DFT results

Task: estimate the r2SCAN meta-GGA result for La4NiPt3Sn2 in Cm.
Answer: volume 25 Å³/atom

Q: What does PET-OMat-S (machine-learned potential) give for Sb4Te3 in R-3m?
A: The volume is 34 Å³/atom.

Task: estimate the PET-OMAD-S (machine-learned potential) result for Au2CuAgGe8P8 in P2.
Answer: volume 19 Å³/atom

Task: estimate the DFT (PBEsol) result for Ta8CuAuAl2 in P422.
Answer: volume 17 Å³/atom

Task: estimate the DFT (PBEsol) result for Hf6ZrTi2 in P6/mmm.
Answer: volume 21 Å³/atom

Q: What does r2SCAN meta-GGA give for Sc4Cu4Al4InSn3 in Immm?
A: The volume is 18 Å³/atom.

Q: What does DFT (PBEsol) give for Ba2MgH6 in P-3m1?
A: The volume is 14 Å³/atom.

Task: estimate the PET-OMat-S (machine-learned potential) result for RhPtCu4 in P4/mmm.
Answer: volume 13 Å³/atom

Q: What does PET-MAD-S 1.6 (machine-learned potential) give for RbBe4P3 in C2/m?
A: The volume is 16 Å³/atom.

Q: What does PET-MAD-S 1.6 (machine-learned potential) give for CuSnBiTe3 in P21/m?
A: The volume is 32 Å³/atom.

Task: estimate the Stillinger-Weber (force field) result for ordered Cd0.6Hg0.4S in Imm2.
Answer: volume 25 Å³/atom

Q: What does PET-OMAD-S (machine-learned potential) give for Ag2SnSTe2 in Cmc21?
A: The volume is 29 Å³/atom.

Q: What does r2SCAN+rVV10 give for YbNi2P2 in I4/mmm?
A: The volume is 14 Å³/atom.

Q: What does PET-OMAD-S (machine-learned potential) give for stishovite (SiO2) in P42/mnm?
A: The volume is 8 Å³/atom.
When it is measured, the volume is 7.77 Å³/atom (diffraction).

Q: What does PET-OMAD-S (machine-learned potential) give for Ta2Ti2Cu3 in P3m1?
A: The volume is 14 Å³/atom.

Q: What does r2SCAN meta-GGA give for PtTe in P63/mmc?
A: The volume is 22 Å³/atom.
As measured, it has a volume of 19.93 Å³/atom (diffraction).